trigonal Se (P3121) | GGA-PBEsol | mass density 5.451 g cm⁻³ | mean nearest-neighbour distance 2.442 Å | lattice parameter a 4.031 Å | unit-cell edge length c 5.128 Å | mean distance d_avg of the 2 nearest atoms from the Se site 2.442 Å; vs measured: density = 4.8 g/cm³ (hexagonal, 300 K), a = 4.366, c = 4.954 Å (powder, X-ray diffraction reference card)
tetragonal intermetallic Fe5InAl4 (P4/mmm) | GGA-PBEsol | mass density 6.705 g cm⁻³ | mean nearest-neighbour distance 2.499 Å | lattice parameter a 2.842 Å | unit-cell edge length c 15.39 Å | mean distance d_avg of the 8 nearest atoms from the In site 2.772 Å
rhombohedral titanium rhodium cobalt germanide (TiRhCoGe) (R3m) | GGA-PBEsol | mass density 8.939 g cm⁻³ | mean nearest-neighbour distance 2.553 Å | lattice parameter a 4.207 Å | unit-cell edge length c 10.27 Å | mean distance d_avg of the 8 nearest atoms from the Ge site 2.573 Å
hexagonal nickel vanadium antimonide (NiVSb2) (P63/mmc) | r²SCAN | mass density 8.001 g cm⁻³ | mean nearest-neighbour distance 2.599 Å | lattice parameter a 3.757 Å | unit-cell edge length c 11.99 Å | mean distance d_avg of the 8 nearest atoms from the V site 2.788 Å
orthorhombic Cu2SnSiP4 (Ama2) | r²SCAN | mass density 4.289 g cm⁻³ | mean nearest-neighbour distance 2.276 Å | lattice parameter a 7.509 Å | b lattice parameter 7.655 Å | unit-cell edge length c 10.72 Å
monoclinic Hf5S2Se8 (C2/m) | r2SCAN+rVV10 | mass density 7.114 g cm⁻³ | mean nearest-neighbour distance 2.616 Å | lattice parameter a 13.97 Å | b lattice parameter 3.723 Å | unit-cell edge length c 14.27 Å | angle β between the conventional lattice vectors a and c 92.14 degrees
tetragonal titanium iron nitride (TiFeN) (P4/nmm) | r²SCAN | mass density 6.193 g cm⁻³ | lattice parameter a 2.990 Å | unit-cell edge length c 7.061 Å
orthorhombic intermetallic Ag2In2GaSn3 (C222), biaxially strained by -1% in the (100) plane | r²SCAN | mass density 7.801 g cm⁻³